Computed values

We ran DFT-PBEsol on AlGa3In2Sb6 in P3m1, No. 156 (remark: doubtful) and found that its polycrystalline shear modulus in the Voigt-Reuss-Hill approximation is 20.54 GPa, its VRH Young's modulus is 53.94 GPa, its elastic constant C11 is 74.61 GPa, its elastic constant C12 is 42.94 GPa, its elastic constant C13 is 25.94 GPa and its elastic constant C33 is 94.43 GPa. We ran SevenNet-0+D3(BJ) (machine-learned potential) on ordered Sn0.5Si0.5O2 in P-6m2, No. 187 and found that its atomic volume is 22.7 Å³/atom. When Ni3PdSi2 in P-3m1, No. 164 (at 1.5 GPa) is calculated with DFT-PBE, the atomic volume is 11.8 Å³/atom. We ran DFT-PBE on WZ indium monophosphide and found that its elastic constant C33 is 121.8 GPa, its elastic constant C44 is 26.17 GPa, its ν_VRH is 0.280, its calculated Vickers hardness (empirical relation) is 4.731 GPa, its speed of sound (longitudinal, polycrystalline) is 4.715 km/s and its polycrystalline transverse sound velocity is 2.608 km/s. In experiments on InP (F-43m), the Poisson's ratio is 0.36, the Knoop hardness is 4.51 GPa and the transverse speed of sound is 3.1 km/s. In experiments on InP (zincblende, F-43m), the longitudinal speed of sound is 5.13 km/s (300 K). When PdPt2 in P-3m1, No. 164 is calculated with DFT-PBE, the electronic DOS in a window of about ±0.2 eV centered on the Fermi energy is 1.778 states/eV per atom and the mean Fermi velocity ⟨v_F⟩ is 3.573 10⁵ m/s. When cubic barium metatitanate is calculated with DFT-PBE, the wavenumber of the lowest-lying optical phonon at the Brillouin zone centre (negative if imaginary) is -249.4 cm^-1. We ran DFT-PBE on TiMo in Cmmm (-0.8% uniaxial strain along [010]) and found that its electronic DOS in a window of about ±0.2 eV centered on the Fermi energy is 1.250 states/eV per atom, its mean Fermi velocity ⟨v_F⟩ is 4.323 10⁵ m/s, its strain energy E_s is 0.665 meV per atom and its σ_uniaxial (tensile > 0) is -1.072 GPa. When Br2ClGe3I6Rb3 in Cm, No. 8 (-1.5% biaxial strain in the (001) plane) is calculated with MACE-MPA-0+D3(BJ) (machine-learned potential), the atomic volume is 38.4 Å³/atom. We ran PET-OMAD-S (machine-learned potential) on Ge2PbSn in Pmm2, No. 25 (-1.6% biaxial strain in the (100) plane) and found that its atomic volume is 29.6 Å³/atom. When TiNi2Al in Fm-3m is calculated with revPBE, the electronic DOS in a window of about ±0.2 eV centered on the Fermi energy is 0.876 states/eV per atom and the mean Fermi velocity ⟨v_F⟩ is 3.033 10⁵ m/s. When IrLi4O6Ru in C2, No. 5 is calculated with SevenNet-l3i5 (machine-learned potential) (remark: without LO-TO splitting), the maximum zone-center phonon frequency (no LO-TO splitting) is 558 cm^-1. When MoSTe in R3m, No. 160 (-1.2% biaxial strain in the (0001) plane) is calculated with vdW-DF-cx, the strain energy E_s is 4.361 meV per atom and the average in-plane stress (tensile positive) is -2.716 GPa. When simple cubic elemental tin is calculated with GFN1-xTB (tight binding), the elastic constant C11 is 269.0 GPa, the elastic constant C12 is 1.49 GPa and the elastic constant C44 is -0.67 GPa. When F6LiMoRb2 in Fm-3m, No. 225 is calculated with HSE06@PBE, the calculated energy gap is 4.23 eV. We ran PET-OMat-S (machine-learned potential) on ordered Sn0.625Si0.375 in P-43m, No. 215 and found that its bulk modulus B is 46 GPa. We ran DFT-PBE on MgO3Zn2 in P-3m1, No. 164 (at 6 GPa) and found that its atomic volume is 9.7 Å³/atom. When tetragonal zirconium(IV) oxide (at 7.5 GPa) is calculated with GW (G0W0@PBEsol), the calculated smallest direct gap is 5.796 eV. In experiments on ZrO2 (tetragonal, P42/nmc), the smallest direct gap is 5.87 eV (film, nanostructure, 5 nm layers in Al2O3 nanolaminate, Al2O3 absorption subtracted, optical transmission and reflection). When a 2D sheet of SSnTe (on the lattice of MoSTe) is calculated with DFT-PBE, the electronic DOS in a window of about ±0.2 eV centered on the Fermi energy is 0.681 states/eV per atom. We ran DFT-PBE on PtZnSe2 in C2/m and found that its atomic volume is 21.6 Å³/atom. We ran PET-OMat-S+D3(BJ) (machine-learned potential) on yttrium(III) fluoride in P-3m1, No. 164 (at 12 GPa) (remark: without LO-TO splitting) and found that its maximum zone-center phonon frequency (no LO-TO splitting) is 517 cm^-1. When YF3 (Pnma) at ambient pressure is measured, the highest zone-centre phonon is 514 cm⁻¹ (295 K, polarized Raman). We ran vdW-DF2 on WMoO6 in Amm2 (at 1.5 GPa) and found that its atomic volume is 14.8 Å³/atom. We ran HSE06@PBE on caesium lead triiodide in Pnma, No. 62 and found that its calculated energy gap is 3.03 eV. We ran DFT-r2SCAN on Ni3Sn2Bi2 in C2/m (+1.5% biaxial strain in the (001) plane) and found that its atomic volume is 19.6 Å³/atom. We ran DFT-PBE on Al3AsP2 in P3m1, No. 156 and found that its heat of formation is -0.60 eV atom⁻¹. We ran DFT-r2SCAN on Ca2F6Sr in P-3m1, No. 164 and found that its bulk modulus B is 83 GPa. When ordered Ta0.5Nb0.5Co3 in P-6m2, No. 187 (+3.6% uniaxial strain along [1-100], other dimensions held) is calculated with DFT-PBEsol, the mean nearest-neighbor separation is 2.466 Å, the distance from niobium to the closest atom in its first coordination shell is 2.552 Å and the maximum distance from Nb to its first-shell neighbors is 2.624 Å. We ran DFT-PBEsol on CGe3 in P-3m1, No. 164 and found that its electronic DOS in a window of about ±0.2 eV centered on the Fermi energy is 0.136 states/eV per atom. We ran DFT-PBEsol on 1T-nickel ditelluride and found that its calculated energy gap is 0.00 eV. Measurements on NiTe2 (P-3m1) find a band gap of 0 eV (a metal, no gap). We ran SevenNet-0 (machine-learned potential) on Ge2O5Sb2 in P-3m1, No. 164 (remark: doubtful: it includes the strain energy of another functional's geometry) and found that its heat of formation is -0.77 eV atom⁻¹. We ran DFT-PBEsol on Mn2SSe in R-3m (+2.4% biaxial strain in the (11-20) plane) (remark: not the ground state) and found that its atomic volume is 16.8 Å³/atom. We ran GW (G0W0@PBEsol) on InAgSi2O6 in I-42m (at 12 GPa) and found that its calculated smallest direct gap is 2.909 eV. We ran PET-OMAD-S+D3(BJ) (machine-learned potential) on BiC2Nb in P6_3mc, No. 186 (remark: doubtful: it relaxed to a cell whose proportions differ from the given one's by over 8%) and found that its wavenumber of the lowest-lying optical phonon at the Brillouin zone centre (negative if imaginary) is -36.82 cm^-1.